Calculated properties

Cs2RbBiF6 (space group Fm-3m)
functional: SOGGA
average volume per atom: 23.3 Å³/atom
expt.: volume = 22.96 Å³/atom (diffraction)

Pd, (111)-plane biaxial strain: +1.5%
functional: PET-MAD-S 1.6 (machine-learned potential)
average volume per atom: 15.1 Å³/atom
expt.: unstrained Pd (Fm-3m): volume = 14.71 Å³/atom (diffraction)

Ru3Pd3Al5Sn (space group Cmm2)
functional: PET-OMAD-S (machine-learned potential)
average volume per atom: 14.1 Å³/atom

GaB4AsSb4 (space group Cm), (001)-plane biaxial strain: -3.6%
functional: PET-OMAD-S (machine-learned potential)
average volume per atom: 17.7 Å³/atom

Cu2ZnGeS4 (space group Ama2)
functional: DFT (PBEsol)
average volume per atom: 18.3 Å³/atom

BaCuO2 (space group Cmmm), uniaxially strained by +0.8% along [010]
functional: PET-MAD-S 1.6 (machine-learned potential)
average volume per atom: 15.4 Å³/atom

CdIrF6 (space group R-3)
functional: HSE06 hybrid DFT
average volume per atom: 15.2 Å³/atom

YZnIn (space group Imm2)
functional: PET-MAD-S 1.6 (machine-learned potential)
average volume per atom: 22.6 Å³/atom

Cu2CrSiSe4 (space group Pmn21)
functional: DFT (PBEsol)
average volume per atom: 20.9 Å³/atom

ScInS2 (space group P63/mmc), (10-10)-plane biaxial strain: -0.5%
functional: PET-OMAD-S (machine-learned potential)
average volume per atom: 21.3 Å³/atom

Rh5Ni2 (space group I4/mmm), at a pressure of 2 GPa
functional: PET-OMat-S (machine-learned potential)
average volume per atom: 13.1 Å³/atom

BaNiGe3 (space group I4mm)
functional: r2SCAN meta-GGA
average volume per atom: 20.2 Å³/atom

Ca2ZnWO6 (space group I4/m)
functional: MACE-MPA-0 (machine-learned potential)
average volume per atom: 12.3 Å³/atom

L12 FePd3, antiferromagnetic order between adjacent (111) planes
functional: MS1
average volume per atom: 14.2 Å³/atom

Zr3Hf2TiGe2P (space group Amm2), ordering with Amm2 symmetry, 33% of pairs unlike
functional: r2SCAN meta-GGA
average volume per atom: 18.6 Å³/atom

ScCu4P2 (space group P42/mnm)
functional: DFT (PBEsol)
average volume per atom: 13.1 Å³/atom

La3RuSn (space group Pm-3m), at a pressure of 2 GPa
functional: optPBE-vdW
average volume per atom: 31.6 Å³/atom

Pd6AuCu (space group P4/mmm), uniaxially strained by +1.2% along [001]
functional: r2SCAN meta-GGA
average volume per atom: 14.9 Å³/atom

Nb3Ru4Sn (space group R-3m)
functional: DFT (PBEsol)
average volume per atom: 15.6 Å³/atom

BaRh3Cd2 (space group P6/mmm)
functional: DFT (PBEsol)
average volume per atom: 19.9 Å³/atom

CoAuAgIn (space group I-4m2), at a pressure of 6 GPa
functional: DFT (PBEsol)
average volume per atom: 15.4 Å³/atom

AuAsS (space group Pca21)
functional: HSE06+D3
average volume per atom: 21.9 Å³/atom

Ca2LaBiO6 (space group R-3)
functional: DFT (PBEsol)
average volume per atom: 15.3 Å³/atom

InSnCrCl6 (space group P3)
functional: r2SCAN+rVV10
average volume per atom: 24.7 Å³/atom